We ran HSEsol on RuCo2CuRh2Al6 (No. 25) and found that its calculated VBM–CBM gap is 0.00 eV. When Ti6PtAl2 (No. 189) is calculated with TASK, the DOS near EF (about ±0.2 eV) is 0.796 states/eV per atom. When strontium metatantalate (No. 123) (+2% biaxial (001) strain at constant perpendicular cell length) is calculated with HSE06, the calculated direct band gap is 4.117 eV, the median of the energy distribution of optical transitions is 9.094 eV, the strain energy is 16.66 meV/atom and the average in-plane normal stress (+ tensile, − compressive) is 9.678 GPa. Measurements on unstrained SrTa2O6 (orthorhombic, Pnma) find a band gap of 4.4 eV. We ran LDA on HfCo4Ge6 (No. 121) (uniaxially strained by +1% along [110]) and found that its DOS near EF (about ±0.4 eV) is 0.521 states/eV per atom. When CuGaC4N4 (No. 215) is calculated with RS-DDH, the calculated direct band gap is 6.309 eV. When CsLaSn2O6 (No. 123) (uniaxial [001] strain of -1.5%, laterally clamped) is calculated with r2SCAN+rVV10, the calculated VBM–CBM gap is 1.84 eV. When Ti2Te (No. 63) is calculated with r2SCAN (remark: doubtful: it includes the strain energy of another functional's geometry), the E_f is -0.45 eV/atom. We ran PET-OMAD-S (machine-learned potential) on Pb3Hg5Te8 (No. 156) and found that its E_f is -0.12 eV/atom. We ran PBEsol on YbCo2O4 (No. 10) and found that its volume is 11.2 A^3/atom. When CuGaTeS (No. 9) (ε_biax = +1% in the (001) plane) is calculated with TASK, the calculated VBM–CBM gap is 1.35 eV. When MnC2N2S2 (No. 12) (↑↑↓ spin order) is calculated with PBEsol+SOC, the maximum site-projected spin moment is 4.236 μB, the magnitude of the largest atomic orbital magnetic moment is 0.001 μB and the E − E(FM start) is -77.05 meV per Mn atom. Measurements on MnC2N2S2 (C2/m) find an ordered moment of 4.02 μB (for Mn, 1.5 K, neutron powder diffraction). When Pt2Ni3In4 (No. 156) is calculated with r2SCAN, the C33 is 221.4 GPa, the C44 is 43.45 GPa, the ν_VRH is 0.361, the polycrystalline longitudinal sound velocity is 4.026 km s⁻¹, the polycrystalline shear wave velocity is 1.877 km s⁻¹ and the Debye characteristic temperature from elastic data is 242.4 K.